First-principles data

LDA predicts that NaCl-type SnSb has an electronic DOS in a window of about ±0.2 eV centered on the Fermi energy of 0.412 states/eV per atom, an average v_F of 14.16 10⁵ m/s, a G_VRH of 30.02 GPa, a Young's modulus E in the Hill approximation of 77.35 GPa, a C11 of 142.5 GPa and a C12 of 20.05 GPa.
rSCAN gives As1 Ta1 (#187) (-3% equibiaxial strain in (0001)) an electronic DOS in a window of about ±0.2 eV centered on the Fermi energy of 0.100 states/eV per atom, a strain energy per atom of 27.00 meV atom⁻¹ and an average of the two in-plane principal stresses (tension taken as positive) of -8.542 GPa.
LDA gives B1 Co2 (#140) an electronic DOS in a window of about ±0.2 eV centered on the Fermi energy of 1.134 states/eV per atom, a spin polarization P close to the Fermi level of -50.20 % and a maximum site-projected spin moment of 0.897 μ_B. In experiments on it, the ordered moment is 0.8 μB (tetragonal CuAl2-type, for Co).
PBE predicts that Li1 Ru1 Zn2 (#225) (using the ScRuZn2 cell parameters) (remark: doubtful) has an electronic DOS in a window of about ±0.2 eV centered on the Fermi energy of 0.554 states/eV per atom.
WC gives Ni1 Pd3 Pt2 Si3 (#6) an electronic DOS in a window of about ±0.2 eV centered on the Fermi energy of 0.212 states/eV per atom.
LDA gives La2 Mo1 Sb1 Se2 (#115) (P = 3 GPa) an electronic DOS in a window of about ±0.2 eV centered on the Fermi energy of 0.729 states/eV per atom.
r2SCAN gives Ge2 Ir1 Ni3 Si2 (#107) (-3% uniaxial deformation along [110], cell otherwise fixed) an electronic DOS in a window of about ±0.2 eV centered on the Fermi energy of 0.204 states/eV per atom.
PBEsol predicts that Cu has an electronic DOS in a window of about ±0.2 eV centered on the Fermi energy of 0.296 states/eV per atom, an average v_F of 10.98 10⁵ m/s, a G_VRH of 58.95 GPa, a Young's modulus E in the Hill approximation of 158.2 GPa, a C11 of 206.2 GPa and a C12 of 146.1 GPa. Experimentally, it has a shear modulus of 48.3 GPa (fcc), a Young's modulus of 130 GPa (soft), a C11 of 168 GPa (fcc, single crystal) and a C12 of 121.4 GPa (single crystal, 300 K).
PBEsol predicts that δ′-NbN (P63/mmc) has an electronic DOS in a window of about ±0.2 eV centered on the Fermi energy of 0.204 states/eV per atom and an average v_F of 4.702 10⁵ m/s.
optB86b-vdW gives Ge1 Ni2 Pd2 Si3 (#6) an electronic DOS in a window of about ±0.2 eV centered on the Fermi energy of 0.298 states/eV per atom.
RPBE gives Ag1 Cu2 Pt1 (#12) (using the PtNiCu2 cell parameters) an electronic DOS in a window of about ±0.2 eV centered on the Fermi energy of 0.345 states/eV per atom and an average v_F of 7.597 10⁵ m/s.
AM05 gives Co1 Pd1 (#156) (uniaxially strained by +1.5% along [1-100]) an electronic DOS in a window of about ±0.2 eV centered on the Fermi energy of 0.945 states/eV per atom, a spin polarization P close to the Fermi level of -68.38 % and a maximum site-projected spin moment of 1.919 μ_B. As measured, unstrained Co0.5Pd0.5 (alloy, Fm-3m) has an ordered moment of 1.97 μB (for Co, magnetic diffuse neutron scattering).
PBEsol gives Hf1 Si4 Ti3 (#6) (+2% equibiaxial strain in (001)) an electronic DOS in a window of about ±0.2 eV centered on the Fermi energy of 0.303 states/eV per atom, a strain energy per atom of 10.06 meV atom⁻¹ and an average of the two in-plane principal stresses (tension taken as positive) of 5.502 GPa.
vdW-DF-C09 predicts that Cu1 Ge1 Sb2 Te5 (#156) (uniaxially strained by -1.5% along [1-100]) has an electronic DOS in a window of about ±0.2 eV centered on the Fermi energy of 0.447 states/eV per atom.
PBEsol predicts that Y1 Zn1 (#221) (using the LaZn cell parameters) has an electronic DOS in a window of about ±0.2 eV centered on the Fermi energy of 1.128 states/eV per atom and an average v_F of 3.208 10⁵ m/s.
LDA gives TaMo3 (Cmmm) an electronic DOS in a window of about ±0.2 eV centered on the Fermi energy of 0.469 states/eV per atom and an average v_F of 7.289 10⁵ m/s.
PBE gives Nb1 W5 (#65) an electronic DOS in a window of about ±0.2 eV centered on the Fermi energy of 0.417 states/eV per atom.
LDA gives WPI (P-6m2) (at 2 GPa) an electronic DOS in a window of about ±0.2 eV centered on the Fermi energy of 0.499 states/eV per atom.
r2SCAN predicts that B2 ScAl (Pm-3m) has an electronic DOS in a window of about ±0.2 eV centered on the Fermi energy of 0.370 states/eV per atom and an average v_F of 5.031 10⁵ m/s.
PBEsol gives BaLaFeTiO6 (F-43m) an electronic DOS in a window of about ±0.2 eV centered on the Fermi energy of 0.418 states/eV per atom, a spin polarization P close to the Fermi level of -99.92 % and a maximum site-projected spin moment of 0.932 μ_B.
PBEsol predicts that Ag2 Co1 Cu2 (#160) (+1% equibiaxial strain in (0001)) has an electronic DOS in a window of about ±0.2 eV centered on the Fermi energy of 0.630 states/eV per atom, a spin polarization P close to the Fermi level of -52.43 %, a maximum site-projected spin moment of 1.663 μ_B and an average of the two in-plane principal stresses (tension taken as positive) of 2.642 GPa.
BLYP predicts that SnAs (R3m) (on the lattice of BiAs) (remark: doubtful: it relaxed to a cell whose proportions differ from the given one's by over 8%) has an electronic DOS in a window of about ±0.2 eV centered on the Fermi energy of 0.681 states/eV per atom and an average v_F of 5.547 10⁵ m/s.
LDA predicts that ZrVS4 (P-6m2) has an electronic DOS in a window of about ±0.2 eV centered on the Fermi energy of 0.478 states/eV per atom, a spin polarization P close to the Fermi level of -41.37 % and a maximum site-projected spin moment of 0.486 μ_B.
PBEsol predicts that Si7C (Amm2) (-1.2% biaxial strain in the (001) plane) has an electronic DOS in a window of about ±0.2 eV centered on the Fermi energy of 0.084 states/eV per atom.